First-principles data

| compound | symmetry | case | functional | remark | result | experimental value |
|---|---|---|---|---|---|---|
| MnZnSe₂(11-20) | P3m1 | film 8.1 angstroms in thickness | GGA-PBEsol | - | highest spin moment of any atom 4.200 Bohr magnetons | - |
| Cu₂AlGaO₄ | P-3m1 | Zn replacing Cu, 1/8 substitution | r²SCAN | - | highest spin moment of any atom 0.097 Bohr magnetons | - |
| CuScAsCl | R3m | freestanding sheet, 1-layer | HSE06 | - | highest spin moment of any atom 0.274 Bohr magnetons | - |
| MnAsPO₆ | P312 | - | GGA-PBEsol | - | highest spin moment of any atom 4.206 Bohr magnetons; excess enthalpy over a mechanical mixture of P-31m MnP₂O₆ and P-31m MnAs₂O₆ 15.58 meV atom⁻¹ | - |
| ramsdellite MnO2 | Pnma | (001) surface, 9.3 Å film | PW91 | not the ground state | highest spin moment of any atom 2.808 Bohr magnetons | - |
| CdMnSeTe(11-20) | R3m | film 8.7 angstroms in thickness | GGA-PBEsol | not the ground state | highest spin moment of any atom 4.201 Bohr magnetons | - |
| LaBi2FeO6 | R3 | - | r²SCAN | - | highest spin moment of any atom 3.871 Bohr magnetons | - |
| O3-type NaCrS₂ | R-3m | - | r²SCAN+rVV10 | - | highest spin moment of any atom 2.815 Bohr magnetons | ordered moment = 2.48 μB (for Cr, powder neutron diffraction) |
| MnBi₂Te₄ | R-3m | - | PBE+U | - | highest spin moment of any atom 4.498 Bohr magnetons | ordered moment = 4.04 μB (for Mn, 10 K, neutron powder diffraction) |
| WRe₂S₆ | - | freestanding sheet | GGA-PBEsol | doubtful: the smearing may have much effect on the result | highest spin moment of any atom 0.000 Bohr magnetons | - |
| perovskite KNiF₃ | Pm-3m | - | GGA-PBEsol | - | highest spin moment of any atom 1.500 Bohr magnetons | ordered moment = 2.2 μB (perovskite, for Ni) |
| Cr₂Se₂Te | R3m | - | LDA | - | highest spin moment of any atom 3.036 Bohr magnetons | - |
| ZnCr₂O₂Se₂ | Cm | - | WC | - | highest spin moment of any atom 3.054 Bohr magnetons | - |
| La₄Ti₃O₁₂ | R-3 | Hf replacing La (6-fold site), 1/8 substitution | GGA-PBE | - | highest spin moment of any atom 0.235 Bohr magnetons | - |
| Rb₂NiO₂ | I4/mmm | - | PBE+U | - | highest spin moment of any atom 1.522 Bohr magnetons | - |
| MgFeF₄(100) | Cmmm | film 10.0 angstroms in thickness | GGA-PBE | - | highest spin moment of any atom 3.731 Bohr magnetons | - |
| layered Li₂MnO₃ | C2/m | - | PBEsol+U | - | highest spin moment of any atom 2.924 Bohr magnetons | ordered moment = 2.345 μB (for Mn, 6 K, neutron powder diffraction) |
| CrSBr | Pmmn | - | LDA | - | highest spin moment of any atom 3.215 Bohr magnetons | ordered moment = 3.09 μB (orthorhombic FeOCl-type, for Cr, 1.8 K, neutron powder diffraction) |
| Ba₂MnSnO₆ | P-3m1 | - | r²SCAN | - | highest spin moment of any atom 2.896 Bohr magnetons | - |
| CsVAs2Te7 | C2 | (100) surface, 15.9 Å film | GGA-PBE | - | highest spin moment of any atom 1.470 Bohr magnetons | - |
| CsGdCdTe3 | Cmcm | - | GGA-PBEsol | - | highest spin moment of any atom 6.907 Bohr magnetons | - |
| MnSTe(100) | Pca2₁ | film 5.9 angstroms in thickness | GGA-PBEsol | - | highest spin moment of any atom 3.037 Bohr magnetons | - |
| Rb2Cs2PCl | R-3m | Se substituting for Cl, 1 in 4 | GGA-PBE | - | highest spin moment of any atom 0.089 Bohr magnetons | - |
| TiVO₄ | - | freestanding sheet | LDA | - | highest spin moment of any atom 0.814 Bohr magnetons | - |
| orthorhombic LaLuO₃ | - | Cl replacing O (4-fold site), with 8.33% chlorine | r²SCAN+rVV10 | - | highest spin moment of any atom 0.203 Bohr magnetons | - |
| BaSr₂Ti₃O₉ | P4/mmm | neutral O interstitial, 30 atoms per supercell | r²SCAN | doubtful: the cell's symmetry or starting geometry may have kept it from a lower structure | highest spin moment of any atom 1.130 Bohr magnetons | - |
| NiP2O6 | P-31m | (11-20) surface, 6.7 Å film | LDA+U | not the ground state | highest spin moment of any atom 1.722 Bohr magnetons | - |
| alpha-Si3N4 | P31c | C substituting for N (site 4 of 4), 1 in 16 | r²SCAN | - | highest spin moment of any atom 0.390 Bohr magnetons | - |
| CoRu | P4/mmm | (110) surface, 7.2 Å film | GGA-PBE | doubtful | highest spin moment of any atom 1.072 Bohr magnetons | - |
| MgCoO₂(100) | Pmn2₁ | film 6.6 angstroms in thickness | PBE+U | not the ground state | highest spin moment of any atom 2.606 Bohr magnetons | - |
| Tl₂VCS | P-6m2 | - | PW91 | doubtful | highest spin moment of any atom 0.932 Bohr magnetons | - |
| tetragonal perovskite PbTiO₃ | - | Ga replacing Pb, 1/6 substitution | GGA-PBE | - | highest spin moment of any atom 0.718 Bohr magnetons | - |